Computed values

La$_{6}$AsS$_{5}$ (C2/m) was studied in GGA-PBEsol, where its average volume per atom equals 25.1 Å³/atom.
β-V$_{3}$S was studied in r²SCAN, where its average volume per atom equals 12.4 Å³/atom. In the lab, V3S (I-42m) shows a volume of 12.86 Å³/atom (diffraction).
BiRhO (P4/nmm) was studied in r2SCAN+rVV10, where its average volume per atom equals 16.4 Å³/atom.
Within LDA, Zr$_{3}$TaC$_{4}$ (Pm-3m) is found to have an average volume per atom of 12.0 Å³/atom.
CsCuZrSe$_{3}$ (Cmcm) was studied in r²SCAN, where its average volume per atom equals 27.1 Å³/atom. Experimentally, CsCuZrSe3 (Cmcm) has a volume of 26.32 Å³/atom (153 K, diffraction).
Within r2SCAN+rVV10, Li$_{2}$AgI$_{3}$ (Cmc2$_{1}$) is found to have an average volume per atom of 32.9 Å³/atom.
PbZnO$_{2}$ (P3$_{1}$21) was studied in r²SCAN, where its average volume per atom equals 16.0 Å³/atom.
Within PBE0, Ga$_{7}$TcSi$_{8}$O$_{28}$ (P1) is found to have an average volume per atom of 11.2 Å³/atom.
Ba$_{2}$Bi$_{2}$O$_{5}$ (P2$_{1}$/c) was studied in r²SCAN, where its average volume per atom equals 18.9 Å³/atom.
Within r²SCAN, Ga$_{4}$GeAs$_{3}$ (P-43m) is found to have an average volume per atom of 22.9 Å³/atom.
NaAgAl2F8 (Amm2) was studied in HSE, where its average volume per atom equals 12.6 Å³/atom.
Within r²SCAN, Ga$_{2}$Nb$_{11}$O$_{18}$ (P-1) is found to have an average volume per atom of 13.0 Å³/atom.